DFT results

Crystal, Space group, Case, Functional, Remark, Highest Γ-point phonon frequency [1/cm], expt.
WCaO4, No. 13, -, DFT-r2SCAN, without LO-TO splitting, 911, WCaO4 (I41/a): highest zone-centre phonon 911 cm⁻¹ (room-temperature Raman scattering)
SnAl3Ba2, No. 25, -, DFT-PBEsol, without LO-TO splitting, 362, -
Tl3AgP2Se2, No. 115, -, PET-OMAD-S (machine-learned potential), without LO-TO splitting, 287, -
NaAlSnS4, I-4, -, HISS, without LO-TO splitting, 471, -
MoSiC2, No. 31, -, DFT-PBEsol, without LO-TO splitting, 758, -
A15 IrV3, -, +1.5% shear strain between [001] and [110], DFT-HSE06, without LO-TO splitting, 332, -
CaAuZn3, I4mm, -, PET-OMat-S (machine-learned potential), without LO-TO splitting, 191, -
ZnPb3S2Te2, No. 160, -, PET-OMat-S (machine-learned potential), without LO-TO splitting, 258, -
Al2Si2S3O3, No. 1, -, DFT-r2SCAN, without LO-TO splitting, 869, -
GaAgSc, No. 187, -, DFT-HSE06, without LO-TO splitting, 210, -
Rh7Ga, Fm-3m, -, DFT-r2SCAN, without LO-TO splitting, 264, -
Al2Sr3As3P, No. 5, +1.2% uniaxial strain along [100], DFT-r2SCAN, without LO-TO splitting, 389, -
GeSi5, I-4m2, -, DFT-r2SCAN, without LO-TO splitting, 505, -
In2PdMg6, No. 189, -, MACE-MPA-0 (machine-learned potential), without LO-TO splitting, 217, -
Ni5Ta, No. 216, -, PET-MAD-S 1.6 (machine-learned potential), without LO-TO splitting, 455, -
Ga2Cu2ScCa, No. 164, -, MACE-MPA-0 (machine-learned potential), without LO-TO splitting, 205, -
Fe2YLaGe2Si4, No. 38, -, DFT-HSE06, without LO-TO splitting, 428, -
antifluorite Li2O, -, +6.75% shear strain between [001] and [110], DFT-PBEsol, without LO-TO splitting, 546, "unstrained Li2O (antifluorite, Fm-3m): highest zone-centre phonon 520 cm⁻¹ (powder, Raman spectroscopy)"
Pt5Ag3, No. 38, on the lattice of Ag3Au5, MACE-MPA-0 (machine-learned potential), without LO-TO splitting, 137, -
TaK3Te4, No. 217, -, PET-OMat-S (machine-learned potential), without LO-TO splitting, 202, -
SnPtPd2, No. 123, -3% biaxial strain in the (001) plane, HISS, without LO-TO splitting, 229, -
SnPbSeS, No. 25, "+3% biaxial strain in the (100) plane, other dimensions held", DFT-PBEsol, without LO-TO splitting, 194, -
Mn3PdB2, No. 42, -, DFT-PBEsol, without LO-TO splitting, 554, -
YCdGa, P63mc, at 4 GPa, DFT-r2SCAN, without LO-TO splitting, 208, -
ZnMgAu2As2, No. 115, -, PET-OMat-S (machine-learned potential), doubtful: it relaxed to a cell whose proportions differ from the given one's by over 8%; without LO-TO splitting, 204, -
Nb3Ta2Zr, No. 123, -, DFT-PBEsol, without LO-TO splitting, 191, -
KSbTe2, R3m, -, PET-OMat-S (machine-learned potential), without LO-TO splitting, 150, -
zinc-blende GaSb, F-43m, -, BLYP, without LO-TO splitting, 193, "highest zone-centre phonon 225.6 cm⁻¹ (zinc blende, Raman scattering)"
Be2Si2PBi3, No. 5, -, DFT-PBEsol, without LO-TO splitting, 574, -
Cu2CdGeTe4, I-42m, +1.6% uniaxial strain along [001], DFT-r2SCAN, without LO-TO splitting, 221, -
C5N4, No. 161, at 1.5 GPa, rVV10, without LO-TO splitting, 2293, -
Ga3InN4, No. 25, -, SevenNet-0 (machine-learned potential), without LO-TO splitting, 626, -